DFT results

DFT (PBEsol) run on monoclinic PbThK2SeS3 (No. 6) finished: calculated minimum vertical band gap = 1.987 eV
r2SCAN meta-GGA run on tetragonal ordered Zn2Se0.5S0.5Po (No. 82), +1% uniaxial strain along [110] finished: min. optical phonon freq. at Γ (imag. as negative) = 52.75 cm⁻¹
SOGGA11 run on cubic ordered Hf0.25Ti0.75RhAs (No. 215) finished: longitudinal sound velocity v_l (polycrystalline) = 5.406 km/s, isotropic aggregate V_S = 2.732 km/s, Debye temperature from elastic constants = 351.2 K
DFT (PBEsol) run on orthorhombic ordered SnSe0.5Te0.5 (No. 59) finished: V/N = 29 Å^3/atom
PET-OMAD-S (machine-learned potential) run on orthorhombic RbPSSe2 (No. 71) finished: polycrystalline shear modulus in the Voigt-Reuss-Hill approximation = 4.04 GPa, aggregate Young's modulus Y (VRH) = 10.71 GPa, polycrystalline Poisson's ratio ν (Hill average) = 0.325, longitudinal sound velocity v_l (polycrystalline) = 2.111 km/s, isotropic aggregate V_S = 1.075 km/s, Debye temperature from elastic constants = 116.6 K
PET-OMAD-S (machine-learned potential) run on orthorhombic MgSiPAs (No. 24) (remark: without LO-TO splitting) finished: highest optical phonon frequency at Γ = 460 cm⁻¹
MACE-MPA-0+D3(BJ) (machine-learned potential) run on tetragonal MgAu2Sr2O2Se2 (No. 139) finished: enthalpy of formation = -1.7 eV per atom
r2SCAN meta-GGA run on orthorhombic Pd5Ta (No. 65), +2.4% biaxial strain in the (010) plane finished: calculated band gap = 0.0 eV
r2SCAN meta-GGA run on trigonal In2AgAuNi (No. 156) finished: D(E) averaged from about 0.2 eV below to about 0.2 eV above E_F = 0.454 states/eV per atom
PBEsol+SOC run on rhombohedral InGdO3 (No. 167) finished: average electron effective mass = 0.39 m₀
DFT (PBEsol) run on tetragonal ordered Ta1.5Nb0.5Re (No. 123) finished: enthalpy of formation = -0.3 eV per atom
BLYP run on rhombohedral ordered Cd0.25Zn0.75Se (No. 160), +2.4% biaxial strain in the (11-20) plane finished: calculated band gap = 0.4 eV; vs experiment: Cd0.25Zn0.75Se (alloy, F-43m): band gap 2.46 eV (film, 15 K, photoluminescence)